Hf2ZrSe6 (P-31m), sheet, 3 layers / PBE+D3(BJ) / E$_{vac}$ − E$_{CBM}$ 5.14 eV
VMo$_3$N$_4$ (P$\bar{3}$m1, No. 164), at a (0001) biaxial strain of -1% / AM05+SOC / DOS within ~0.4 eV of E$_F$ 0.409 states/eV per atom
Hg2STe (R3m), (11-20) surface, 4.4 Å film / DFT-LDA / calculated bandgap energy 1.21 eV
CuCrTe2 (P-4m2), sheet, 2 layers / rev-vdW-DF2 / mean nearest-neighbour (NN) spacing 2.632 Å / thickness excluding van der Waals radii 9.501 Å / mean interlayer spacing ⟨d⟩ 6.072 Å
(010)-oriented ordered AlP$_{0.6}$As$_{0.4}$ surface (Imm2, No. 44), 9.8 Å thick film / DFT (PBEsol) / mean nearest-neighbour (NN) spacing 2.372 Å / vertical distance between the film's topmost and bottommost nuclei 8.275 Å / minimum distance between any two atoms 2.334 Å
V$_3$NbO$_{10}$ (Amm2, No. 38) / PET-OMat-S (machine-learned potential) / maximum zone-centre vibrational frequency of the computational cell 941.4 1/cm
AlBP$_2$ (C2/m, No. 12), Ge on the P site (Ge$_\text{P}$) (next to 1 B), 12.5% Ge-doped / DFT (PBEsol) / DOS within ~0.4 eV of E$_F$ 0.089 states/eV per atom
ordered In$_{0.5}$Ga$_{0.5}$Te, Cd on the Ga site (Cd$_\text{Ga}$) in a sheet, 1 of 9 replaced / MACE-MPA-0 (machine-learned potential) / substitution energy E$_{sub}$ 0.33 eV
SnC$_3$O$_8$ (C2, No. 5), Al on the C site (Al$_\text{C}$) (site 2 of 2), 1 of 6 replaced / vdW-DF2 (remark: doubtful: it includes the strain energy of another functional's geometry) / substitution energy E$_{sub}$ -6.31 eV
HfSn5C6 (P31m) / SCAN (remark: doubtful: it includes the strain energy of another functional's geometry) / formation energy per atom 0.59 eV/atom
Sb$_2$Se$_2$Te, Bi on the Te site (Bi$_\text{Te}$) in a sheet, 1 of 7 replaced / HSE06 hybrid DFT (remark: doubtful: the k-points may have missed a band edge, or a crossing of bands) / calculated HOMO-LUMO gap 0.191 eV
VNb2TaO8 (Cmm2), neutral Nb vacancy (site 2 of 2), 24-atom cell, from the pure elements / r2SCAN meta-GGA / formation energy 4.18 eV
boron nitride (BN) (P$\bar{6}$m2, No. 187) / DFT-LDA (remark: doubtful) / hole effective mass m$_h$* harmonically averaged over directions 0.896 m_e
Sb2SeTe2 (Pm) / MACE-MPA-0+D3(BJ) (machine-learned potential) (remark: without LO-TO splitting) / maximum zone-center phonon frequency (no LO-TO splitting) 183 1/cm [expt.: Sb2SeTe2 (rhombohedral tetradymite-type, R-3m): highest zone-centre phonon 168 cm⁻¹ (300 K, polarised micro-Raman)]
3R-tungsten disulfide, atomically thin sheet, thickness of 5 layers / r2SCAN+D3(BJ)-ATM (remark: doubtful) / E$_{vac}$ − E$_{CBM}$ 4.18 eV
ordered W$_{0.5}$Mo$_{0.5}$O$_3$ (Pmc2$_1$, No. 26), atomically thin sheet, thickness 1 layer / DFT (PBE) (remark: doubtful) / E$_{vac}$ − E$_{CBM}$ 6.91 eV